Computed values

DFT (PBEsol) gives a neutral C-site vacancy (VC) (site 2 of 6) in ordered W₀.₅Mo₀.₅Si₂C₃ (space group P3m1) (supercell size: 48 atoms) a density of electronic states g(E) within roughly 0.4 eV on either side of the Fermi level of 0.336 states/eV per atom.
DFT (PBEsol) gives the (112̄0) facet of Mn₂ZnC (space group R3m) (4.2 Å thick film) a work function Φ of 4.28 eV.
HSE06 hybrid DFT predicts that Ti₄AuGaC₂ (space group P6̄m2) (remark: doubtful: the average over energy may be far from the value at the Fermi level itself, and can even change the other way) has a density of electronic states g(E) within roughly 0.4 eV on either side of the Fermi level of 0.428 states/eV per atom.
r2SCAN meta-GGA predicts that the (101) facet of Ti₃Sb (space group I4/mcm) (7.0 Å thick film) has an average nearest-neighbor distance ⟨dNN⟩ of 2.699 Å, a vertical distance between the film's topmost and bottommost nuclei of 5.668 Å and a minimum interatomic distance of 2.596 Å.
r2SCAN meta-GGA gives Pt substituting for Mo in Mo2GaC MAX phase (space group P63/mmc) (1 in 16) a substitutional energy of 0.84 eV.
HSE06 hybrid DFT gives the (110) facet of Ni₂AgCu₅ (space group Pmm2) (6.2 Å thick film) a density of electronic states g(E) within roughly 0.2 eV on either side of the Fermi level of 0.300 states/eV per atom.
DFT (PBEsol) gives Sn at the Sb position (SnSb) (site 2 of 2) in ordered Ga₀.₂₅Al₀.₇₅P₀.₅Sb₀.₅ (space group Cm) (1 out of 12) (remark: doubtful) a substitutional energy of 0.83 eV.
r2SCAN+rVV10 predicts that NiAgCu2 (space group R3m) has a density of electronic states g(E) within roughly 0.2 eV on either side of the Fermi level of 0.493 states/eV per atom, a ⟨vF⟩ of 5.910 10⁵ m/s and a spin polarization ratio near the Fermi energy of -30.29 %.
r2SCAN+SOC predicts that the (010) facet of Sr₂PdAg (space group P2₁/m) (4.6 Å thick film) has a work function Φ of 2.73 eV.
r2SCAN meta-GGA gives Sb at the In position (SbIn) in h-yttrium indium oxide (1 out of 6) a theoretical maximum bandgap in the neighbourhood of the Fermi energy of 1.467 eV and a theoretical E_LUMO − E_HOMO of 1.467 eV. As measured, undoped YInO3 (P63cm) has a band gap of 3.8 eV (powder, diffuse reflectance edge).
DD-r2SCANH predicts that vanadium at the Ti position in HfTiN₂O (space group I4mm) (1 out of 5) (remark: doubtful) has a theoretical maximum bandgap in the neighbourhood of the Fermi energy of 1.881 eV.
DFT-LDA predicts that TaMoS₄ (space group Pc) has a density of electronic states g(E) within roughly 0.4 eV on either side of the Fermi level of 0.463 states/eV per atom.
r2SCAN meta-GGA gives the (100) facet of ordered Ga₀.₂Al₀.₈As₀.₈Sb₀.₂ (space group I4̄m2) (4.1 Å thick film) a VBM depth below vacuum of 5.27 eV.
rev-vdW-DF2 predicts that an isolated sheet of CaPS₃ (space group C2/m) (2 ML) has a VBM depth below vacuum of 6.97 eV.
DFT (PBEsol) predicts that Pd₃Ni₃Ge₂Si (space group P6̄2m) has a bulk elastic modulus of 196 GPa.
HSE06 hybrid DFT predicts that the (010) facet of MgCdZnSe₃ (space group Imm2) (8.3 Å thick film) has an average nearest-neighbor distance ⟨dNN⟩ of 2.494 Å, a vertical distance between the film's topmost and bottommost nuclei of 6.750 Å and a minimum interatomic distance of 2.416 Å.